## As<sub>2</sub>S<sub>3</sub> in C2/m
SevenNet-l3i5+D3(BJ) (machine-learned potential) results
volume: 20 Å³ per atom
experimental value: As2S3 (P21/c): volume 23.14 Å³/atom (diffraction)

## ZrSe<sub>2</sub> in P4<sub>2</sub>/nmc
DFT-PBE results
lattice constant a: 4.652 Å
lattice constant c: 6.731 Å
density: 5.681 g/cm³
mean distance to the nearest neighbour: 2.699 Å
experimental value: ZrSe2 (P-3m1): density 5.47 g/cm³

## ordered InGa<sub>0.5</sub>Al<sub>0.5</sub>O<sub>3</sub> in R3
SevenNet-l3i5 (machine-learned potential) results
volume: 11 Å³ per atom

## ordered Mg<sub>0.5</sub>Zn<sub>0.5</sub>Se in P3m1, ε<sub>biax</sub> = +0.8% in the (0001) plane
vdW-DF-cx results
lowest optical phonon at the zone centre (negative if imaginary): 52.39 cm⁻¹

## CoCuTe4 in P21/c
DFT-PBE results
density of states within about 0.4 eV of the Fermi level: 0.411 states/eV per atom

## PbCaSn<sub>2</sub>O<sub>6</sub> in P4/mmm
rev-vdW-DF2 results
remark: doubtful: it includes the strain energy of another functional's geometry
formation energy: -1.9 eV per atom

## ordered W<sub>0.25</sub>Mo<sub>0.75</sub>Se<sub>0.75</sub>Te<sub>1.25</sub> in P3m1, +3.38% shear deformation between [1-100] and [0001]
rev-vdW-DF2 results
hole mass (harmonic mean over directions): 2.623 m_e
energy relative to the unstrained cell: 1.571 meV/atom
shear stress: 0.577 GPa

## Ta2WCN2 in Pm, no. 6
PET-MAD-S 1.6 (machine-learned potential) results
formation energy: -0.7 eV per atom